{"formula": "MgAg4", "sg": "I4/m", "xc": "PBEsol", "line resistivity at 8 nm linewidth and 300 K (square cross-section) [micro-ohm cm]": 12.9}
{"formula": "NaSnF3", "sg": "R3c, #161", "xc": "r2SCAN", "B0 [GPa]": 11}
{"formula": "SmBiV2O8", "sg": "I-4m2, #119", "xc": "PBEsol", "density ρ [g/cm^3]": 5.80}
{"formula": "rhombohedral GeSe", "sg": "R3m, #160", "xc": "r2SCAN+rVV10", "volume [A^3/atom]": 22.9, "experimental value": "GeSe (Pnma): volume = 22.57 Å³/atom (diffraction)"}
{"formula": "K2NaGaP2", "sg": "Ibam, #72", "xc": "r2SCAN+rVV10", "shear modulus [GPa]": 17.8, "elastic modulus [GPa]": 44.2}
{"formula": "SrMgBi2", "sg": "P4/nmm", "xc": "r2SCAN", "calculated electronic band gap [eV]": 0.00}
{"formula": "petedunnite (CaZnSi2O6)", "sg": "C2/c", "xc": "r2SCAN+rVV10", "static εr": 9.0}
{"formula": "ThTe2Br2", "sg": "P-1", "xc": "r2SCAN+D4", "calculated Kane energy at the minimum direct band gap [eV]": 0.21}
{"formula": "K2AuH2", "sg": "I4/mmm, #139", "xc": "r2SCAN+rVV10", "net magnetization [μB/atom]": 0.00}
{"formula": "anatase-type SnO2", "sg": "I4_1/amd, #141", "xc": "r2SCAN", "electron density-of-states effective mass [m_e]": 0.25, "electron effective mass in the lightest direction [m_e]": 0.24, "maximum directional electron effective mass [m_e]": 0.26, "splitting between the lowest and next conduction bands at the conduction band minimum [eV]": 4.04, "hole density-of-states effective mass [m_e]": 11.74, "minimum eigenvalue of the hole effective-mass tensor [m_e]": 3.10, "experimental value": "SnO2 (P42/mnm): electron mass = 0.3 m_e (density-of-states)"}
{"formula": "LiCoF4", "sg": "Cmmm, #65", "xc": "HSE06", "volume [A^3/atom]": 10.7, "experimental value": "LiCoF4 (P21/c): volume = 10.61 Å³/atom (diffraction)"}
{"formula": "K2SnTe5", "sg": "I4/mcm, #140", "xc": "r2SCAN+rVV10 with independent particles and HSE06's gap, at long wavelengths", "independent-particle birefringence Δn in the long-wavelength limit": 1.186, "n(0) (IPA)": 3.78}
{"formula": "NaBaP", "sg": "P-62m, #189", "xc": "r2SCAN+rVV10", "electron Fröhlich coupling constant α": 1.09, "Eb of the large electron polaron [meV]": 34.1, "hole Fröhlich coupling constant α": 1.14, "binding energy of the large hole polaron [meV]": 35.7, "mode-averaged longitudinal polar-optical phonon energy [meV]": 31, "static dielectric constant ε0 in the Fröhlich polaron model": 17.5}
{"formula": "CaRh2Sn", "sg": "Fm-3m, #225", "xc": "PBE", "net magnetization [μB/atom]": 0.00}
{"formula": "Ca2Ga2I", "sg": "P63/mmc", "xc": "r2SCAN+rVV10", "free-carrier plasma frequency along the direction where it is highest [eV]": 2.54, "ωp,mid/ωp,min": 4.0}
{"formula": "fluorite-type NbH2", "sg": "Fm-3m, #225", "xc": "linear response in PBEsol", "electron-phonon mass enhancement parameter λ": 0.39}
{"formula": "Na2Sm3O(BO3)3", "sg": "Cm, #8", "xc": "r2SCAN", "density ρ [g/cm^3]": 4.91, "signed distance to the hull of all other phases (positive above) [meV/atom]": 56}
{"formula": "SrSeO3", "sg": "P21/m", "xc": "r2SCAN+rVV10", "density ρ [g/cm^3]": 4.76, "signed distance to the hull of all other phases (positive above) [meV/atom]": -134, "cohesive energy Ec [eV atom⁻¹]": 4.75}
{"formula": "CsK2", "sg": "P6/mmm, #191", "xc": "r2SCAN", "volume [A^3/atom]": 91.2, "experimental value": "CsK2 (P63/mmc): volume = 87.50 Å³/atom (diffraction)"}
{"formula": "CaTa3ON5", "sg": "Cmcm, #63", "xc": "r2SCAN", "density ρ [g/cm^3]": 9.06, "signed distance to the hull of all other phases (positive above) [meV/atom]": 58, "cohesive energy Ec [eV atom⁻¹]": 6.88}
{"formula": "LiZr2N3", "sg": "Immm", "xc": "r2SCAN", "signed distance to the hull of all other phases (positive above) [meV/atom]": -75}
{"formula": "CuHgSCl", "sg": "Pmma, #51", "xc": "r2SCAN+rVV10", "volume [A^3/atom]": 22.1, "experimental value": "CuHgSCl (Pbam): volume = 22.36 Å³/atom (diffraction)"}
{"formula": "Pb4MnSe5", "sg": "R-3m, #166", "xc": "r2SCAN+rVV10", "net magnetization [μB/atom]": 0.00}
{"formula": "Li3BeTeCl3", "sg": "R3m, #160", "case": "wavelength: 1064", "xc": "crystal optics for second-harmonic generation (r2SCAN+rVV10's bands, shifted to HSE06's gap)", "birefringence at 1064 nm": 0.065, "minimum phase-matchable second-harmonic wavelength λSH [nm]": 433}